DFT results

1. Li2CdGeO4 (Pmn21, No. 31): r2SCAN magnetic moment 0.00 μB per atom
2. gadolinium disilicide (GdSi2) (P6/mmm, No. 191): PBE magnetic moment 0.00 μB per atom
3. MnO (C2/m): r2SCAN volume 12.4 Å^3/atom; vs measured: MnO (Fm-3m): volume = 10.98 Å³/atom (diffraction)
4. W3AsTe5 (C2/m, No. 12): r2SCAN+rVV10 density ρ 9.31 g/cm^3, energy relative to competing phases 60 meV/atom, crystal binding energy relative to isolated atoms 4.58 eV/atom, density of states at the Fermi level 0.40 per eV per atom
5. K2Zr(PO4)2 (P-3, No. 147): r2SCAN+rVV10 modulus of rigidity (G) 24 GPa, modulus of elasticity in tension 62 GPa
6. Cs2PtHg (P-3m1, No. 164): r2SCAN density ρ 6.71 g/cm^3, crystal binding energy relative to isolated atoms 2.13 eV/atom, density of states at the Fermi level 0.347 per eV per atom
7. Lu2NbO5(OH) (P-1, No. 2): r2SCAN r2SCAN-calculated ε_inf 4.33
8. Mn2FeSn3 (Cmmm, No. 65): r2SCAN maximum local moment m_max 3.32 μB, J_s 0.00 T, abs(P(E_F)) 0.0 %, E(lowest non-FM order) − E(FM) -8 meV per magnetic atom
9. Zr3I5Cl (C2/m): HSE06 computed E_g^dir 0.77 eV
10. Zr6Co2Cu (I4/mcm, No. 140): r2SCAN ΔE_f -0.14 eV/atom
11. NaNiMn2O6 (C2/m): r2SCAN+U volume 11.9 Å^3/atom
12. potassium hexachloroplumbate (K2PbCl6) (Fm-3m, No. 225): HSE06 computed E_g^dir 2.21 eV, computed SOC-corrected band gap 2.21 eV